1. tetragonal MoSrS4 [I41/amd, no. 141], under biaxial strain of +4.5% in the (001) plane, other dimensions fixed: M06-SX calculated electronic band gap 2.27 eV
2. tetragonal ordered Mg0.5Cd0.5Te0.5Se0.5 [P4/mmm, no. 123]: DFT-PBEsol volume per atom 23.9 A^3/atom
3. Ga6BN2As5 [Cm]: PET-OMat-S (machine-learned potential) isotropic shear modulus μ (Hill approximation) 43.51 GPa, isotropic Young's modulus in the Voigt–Reuss–Hill (VRH) scheme 108.6 GPa, ν_VRH 0.248, polycrystalline P-wave velocity 4.929 km s⁻¹, polycrystalline shear wave velocity 2.853 km s⁻¹, Debye temperature Θ_D from the average sound velocity 356.7 K
4. orthorhombic manganese disulfide (MnS2) [Fmm2, no. 42]: rev-vdW-DF2 (remark: doubtful: it relaxed to a cell whose proportions differ from the given one's by over 8%) volume per atom 16.1 A^3/atom [experimental value: MnS2 (Pa-3): volume = 18.76 Å³/atom (diffraction)]
5. monoclinic C28H20N2O2S2 [P21/c, no. 14]: r²SCAN+D3(BJ) (remark: without LO-TO splitting) maximum zone-center phonon frequency (no LO-TO splitting) 3231 cm⁻¹
6. LaAu2Li2 [I4/mmm], -0.8% biaxial strain in the (001) plane: DFT-r2SCAN strain perpendicular to the (001) plane 0.822 %
7. tetragonal SnAu2Sb [P4/mmm, no. 123]: rSCAN D(E) averaged from about 0.2 eV below to about 0.2 eV above E_F 0.429 states/eV per atom, average Fermi velocity 11.80 10⁵ m/s
8. orthorhombic Ni4Au2Pt [Cmmm, no. 65]: PBEsol+DMFT highest long-lived on-site d-electron moment in the paramagnetic (PM) phase 0.427 μ_B, largest equal-time local magnetic moment of any d shell 1.042 μ_B, quasi-particle mass in units of the bare band mass 2.227
9. trigonal Pb2BaTe3 [P-3m1, no. 164], (0001)-plane biaxial strain: -0.5%: rMS-RPBEl electron effective mass 0.20 mₑ
10. trigonal ordered Cs0.5K2.5P [P3m1, no. 156], constrained to the RbK5P2 lattice: DFT-HSE06 calculated electronic band gap 0.76 eV
11. tetragonal SnCuAg2 [P4/mmm, no. 123]: DFT-HSE06 volume per atom 17.8 A^3/atom
12. HfZr3Sb2As2 [P3m1]: DFT-PBEsol lowest zone-center optical phonon frequency (negative if imaginary) 84.52 cm⁻¹
13. orthorhombic AlIn2BP4 [Amm2, no. 38]: DFT-PBEsol (remark: doubtful: the gap is so narrow that the bands may be inverted) electron effective mass 0.11 mₑ
14. monoclinic cesium uranyl chloride (Cs2UO2Cl4) [C2/m, no. 12], (010)-plane biaxial strain: +1.5%: DFT-PBEsol (remark: without LO-TO splitting) maximum zone-center phonon frequency (no LO-TO splitting) 883 cm⁻¹ [experimental value: unstrained Cs2UO2Cl4 (C2/m): highest zone-centre phonon = 922 cm⁻¹ (infrared spectroscopy)]
15. tetragonal Ni9FeNb2 [P4/mmm, no. 123]: r²SCAN+rVV10 (remark: doubtful: it includes the strain energy of another functional's geometry) formation energy from the elements -0.15 eV per atom
16. Ti2TaC [P63/mmc]: rev-vdW-DF2 volume per atom 14.2 A^3/atom